| compound | symmetry | method | volume [A^3/atom] | observed |
|---|---|---|---|---|
| Br2Cl4CsRbTe | I-4m2 | PET-MAD-S 1.6 (machine-learned potential) | 33.3 | - |
| Mg2SiO4 (magnesium orthosilicate) | Fddd | rigid-ion Morse (force field) | 10.9 | Mg2SiO4 (Pnma): volume 10.34 Å³/atom (296 K, diffraction) |